Simulation summary

GeSi2 [C2/m], +1.5% isotropic strain within the (001) plane; HSE06; calculated band gap: 0.88 eV
CdSnSi2O7 [C2], +1.5% biaxial strain in the (001) plane, other dimensions held; PBE0@PBE; calculated band gap: 4.81 eV
Pb2SSe [R-3m], external pressure of 1.5 GPa; PBE0; calculated band gap: 1.21 eV; vs measured: PbS0.5Se0.5 (alloy, Fm-3m) at ambient pressure: band gap 0.33 eV (300 K)
WMoP2Cl2 [P-6m2]; HSEsol; calculated band gap: 0.00 eV
Ge4SSe3 [Cm]; GLLB-SC (remark: doubtful: the k-points may have missed a band edge, or a crossing of bands); calculated band gap: 1.65 eV; vs measured: GeS0.25Se0.75 (alloy, Pnma): band gap 1.27 eV (nanostructure, diffuse reflectance)
SiO2 (silicon(IV) oxide) [C2/c], ε_[010] = -3%, uniaxial; PBEsol; calculated band gap: 5.70 eV; vs measured: unstrained SiO2 (quartz, P3121): band gap 9.0 eV (approximate)
ZnSiN2 [P3m1], +1.5% biaxial strain in the (0001) plane; GLLB-SC; calculated band gap: 1.65 eV
YTaO4 (yttrium orthotantalate) [P21], +1.6% isotropic strain within the (001) plane; HSE06@PBE; calculated band gap: 4.94 eV; vs measured: unstrained YTaO4 (phase not stated): optical gap 5.2 eV (luminescence excitation spectrum)
HfTiO4 (hafnium titanate) [P-4m2]; HSE03; calculated band gap: 3.64 eV; vs measured: HfTiO4 (orthorhombic, Pbcn): optical gap 3.42 eV (film, annealed, indirect allowed transition, XPS Hf:Ti 0.38:0.62, optical absorption)
Sb2WO6 [Aea2], +3% isotropic strain within the (010) plane; HSE06@PBE; calculated band gap: 2.79 eV; vs measured: Sb2WO6 (P-1): band gap 2.42 eV (nanostructure, UV-vis absorption edge of a suspension)
Lu2GaScO6 [P-6m2]; HSE03; calculated band gap: 4.54 eV
Ta3Nb3Pb2 [R32], +1.2% isotropic strain within the (0001) plane; PBE; calculated band gap: 0.00 eV
CaF2 (calcium difluoride) [Pnma]; PBE; calculated band gap: 7.87 eV; vs measured: CaF2 (Fm-3m): band gap 11.8 eV
Al4TeSeS2 [P3m1]; LDA; calculated band gap: 0.19 eV
Sn2GePb [Pmm2]; PBEsol; calculated band gap: 0.00 eV
PbGeSiO6 [P2]; optB88-vdW; calculated band gap: 1.44 eV
GaAlN2 [P3m1], shear strain of +1.5% between the [0001] and [1-100] directions; HSE06@PBE; calculated band gap: 3.85 eV
MgCo4O5 [I-4m2]; PBEsol; calculated band gap: 0.00 eV
Ti2CO2 [I-4m2], external pressure of 8 GPa; B3LYP; calculated band gap: 2.14 eV
Hf3SiO8 [Cmmm], Pmmn configuration; PBE; calculated band gap: 2.61 eV
SnPtSe4, two-dimensional crystal, +2.25% in-plane biaxial strain; PBEsol; calculated band gap: 0.92 eV
t-zirconium(IV) oxide, shear strain of +1.5% between the [001] and [100] directions; HSE06@PBE; calculated band gap: 6.06 eV; vs measured: unstrained ZrO2 (tetragonal, P42/nmc): band gap 5.8 eV
SiGe [Ama2], ε_[100] = -0.8%, uniaxial; SCAN; calculated band gap: 0.57 eV; vs measured: Si0.5Ge0.5 (alloy, amorphous): optical gap 1.45 eV (film, hydrogenated a-Si,Ge:H, about 50 at.% Ge, glow discharge, Tauc plot)
In4B3P7 [Cm], at the lattice parameters of Ga4B3P7; HSE06; calculated band gap: 0.21 eV